Q: What does GFN1-xTB (tight binding) give for Ge4Si [Imma, orthorhombic] (-2.25% biaxial strain parallel to (010), zero out-of-plane strain)?
A: The energy relative to the unstrained cell is 13.69 meV/atom and the mean in-plane stress, positive in tension is -4.277 GPa.

Q: What does DFT (PBEsol) give for KLiSe [P4/nmm, tetragonal]?
A: The lowest optical phonon at the zone centre (negative if imaginary) is 91.35 cm⁻¹, the mean electronic relative permittivity is 4.124, the long-wavelength refractive index (mean over directions) is 2.031 and the birefringence (extraordinary less ordinary index) is -0.052.

Task: estimate the DFT-LDA result for wurtzite InN [P6_3mc, hexagonal] (remark: doubtful).
Answer: elastic constant C44 48.68 GPa, Poisson's ratio (Hill average) 0.329, Vickers hardness (empirical estimate) 8.398 GPa, longitudinal speed of sound in a polycrystal 5.586 km/s, transverse speed of sound in a polycrystal 2.818 km/s and elastic Debye temperature 379.1 K
In the lab, it shows a Vickers hardness of 11.2 GPa and a Debye temperature of 660 K (calorimetric, fit over narrow temperature range, heat capacity Debye fit). In the lab, InN (P63mc) shows a C44 of 55 GPa (film, grazing-incidence inelastic x-ray scattering).

Task: estimate the PBE0 result for Mg3ZnO4 [R-3m, rhombohedral].
Answer: computed band gap 6.18 eV

Task: estimate the DFT-LDA result for Cu2Sb-type MnAlGe [P4/nmm].
Answer: density of states within about 0.2 eV of the Fermi level 0.647 states/eV per atom, spin polarisation near the Fermi level -62.09 % and largest spin moment on one atom 1.635 μB
In the lab, MnAlGe (P4/nmm) shows an ordered moment of 1.4 μB (powder, for Mn, neutron diffraction).

Task: estimate the PBE+D3(BJ) result for HfZrS2TeSe [Pm, monoclinic] (-2.4% biaxial strain parallel to (001)).
Answer: volume 23.7 Å³/atom

Task: estimate the PBE+D3(BJ) result for GaS [R-3m, rhombohedral] (-2.4% biaxial strain parallel to (0001)) (remark: without LO-TO splitting).
Answer: top optical phonon 384 cm-1
In the lab, GaS (3R rhombohedral R-3m) shows a highest zone-centre phonon of 362 cm⁻¹ (film, Raman).

Task: estimate the DFT (PBEsol) result for Al4PSb3 [Pmm2] (+2% biaxial strain in the (001) plane).
Answer: energy relative to the unstrained cell 5.595 meV/atom and mean in-plane stress, positive in tension 1.655 GPa

Q: What does r2SCAN meta-GGA give for FeB [Cmcm, orthorhombic]?
A: The net moment is 1.03 μB/atom.
When FeB (FeB type, Pnma) is measured, the saturation moment per atom is 0.56 μB (bulk magnetic measurements).

Task: estimate the DFT (PBEsol) result for MnPtBi [P4_2/mmc, tetragonal].
Answer: density of states within about 0.2 eV of the Fermi level 0.489 states/eV per atom, spin polarisation near the Fermi level -16.32 % and largest spin moment on one atom 4.091 μB

Task: estimate the DFT (PBE) result for CdZn4S5 [I-4m2, tetragonal].
Answer: hole mass (harmonic mean over directions) 0.363 m_e

Q: What does DFT (PBE) give for Cd2TiO4 [Pbam, orthorhombic] (at the lattice parameters of Cd2SnO4)?
A: The mean distance to the nearest neighbour is 2.081 Å and the mean distance from the Ti site to its 6 nearest neighbours is 2.034 Å.

Q: What does DFT (PBE) give for fluorite-type SnO2?
A: The density of states within about 0.2 eV of the Fermi level is 0.032 states/eV per atom, the shear modulus (Hill average) is 49.41 GPa, the Young's modulus (Hill average) is 135.1 GPa, the elastic constant C11 is 436.4 GPa and the elastic constant C12 is 35.87 GPa.
Experiment gives SnO2 (P42/mnm) a shear modulus of 101.8 GPa (single crystal, average of measured elastic constants) and a Young's modulus of 236 GPa (298 K).

Q: What does GW (G0W0 from PBE) give for Sn4S2TeSe [Pm, monoclinic] (+2.4% biaxial strain parallel to (001))?
A: The computed band gap is 1.09 eV.

Task: estimate the DFT (PBEsol) result for HfTaSi2 [Pmmm, orthorhombic].
Answer: energy of formation -0.41 eV/atom

Task: estimate the PET-OMat-S (machine-learned potential) result for FeCuIr4Se8 [F-43m] (+1% uniaxial strain along [001]) (remark: not the ground state).
Answer: volume 20.5 Å³/atom